Calculated properties

According to MACE-MPA-0 (machine-learned potential), ilmenite-type CaSnO3 has a bulk modulus B of 122 GPa. Experimentally, CaSnO3 (Pnma) has a bulk modulus of 163 GPa.
According to r2SCAN+D3(BJ), W3MoS8 (space group Imm2) (at 2 GPa) has a hole eff. mass (directional harmonic avg.) of 0.610 m0.
According to HISS, intermetallic Ta8Sn (space group I4/mmm, #139) has a DOS within ~0.2 eV of E_F of 0.729 states/eV per atom.
According to LDA, copper gallium aluminum oxide (Cu2GaAlO4) (space group P-3m1, #164) ((0001) in-plane biaxial strain of -0.8%) has an average volume per atom of 10.0 A^3/atom.
According to r2SCAN+rVV10, intermetallic Co2InAg3Ru4 (space group Amm2, #38) (remark: doubtful: it includes the strain energy of another functional's geometry) has a ΔE_f of 0.28 eV per atom.
At the SevenNet-0+D3(BJ) (machine-learned potential) level, C5H13Cl3N2Mn (space group P2_1, #4) (remark: without LO-TO splitting) shows a highest optical phonon frequency at Γ of 3173 cm⁻¹.
At the LDA level, CdClI (space group P21/m) (remark: doubtful: it relaxed to a cell whose proportions differ from the given one's by over 8%) shows an average volume per atom of 27.6 A^3/atom.
According to PBEsol, La3Ag2NiGa2Sn (space group Ima2, #46) has an average volume per atom of 22.3 A^3/atom.
At the PET-MAD-S 1.6 (machine-learned potential) level, zirconium platinum nickel silicide (Zr2PtNiSi4) (space group Cmc2_1, #36) shows an average volume per atom of 15.8 A^3/atom.
At the r2SCAN level, stannite-type Cu2ZnGeSe4 ((100) in-plane biaxial strain of +1%) shows a lattice parameter c of 11.30 Å, a density of 5.497 g/cc, a mean nearest-neighbor separation of 2.412 Å, a shortest center-to-vertex distance in the Zn coordination polyhedron of 2.482 Å, a largest Zn–ligand distance in the first coordination shell of 2.482 Å and a strain along the (100) plane normal of -1.191 %. Experimentally, unstrained Cu2ZnGeSe4 (stannite, I-42m) has a density of 5.48 g/cm³ (pycnometry). Experimentally, unstrained Cu2ZnGeSe4 (I-42m) has a = 5.61, c = 11.046 Å (diffraction).
According to PBEsol, intermetallic Cd5Cu (space group Pmmm, #47) has a DOS within ~0.2 eV of E_F of 0.281 states/eV per atom and an energy relative to the P4/mmm phase of -7.93 meV atom⁻¹.
According to LAK, intermetallic NbW4Mo2 (space group Cm, #8) ((001) in-plane biaxial strain of +1.5%) has a DOS within ~0.2 eV of E_F of 0.356 states/eV per atom.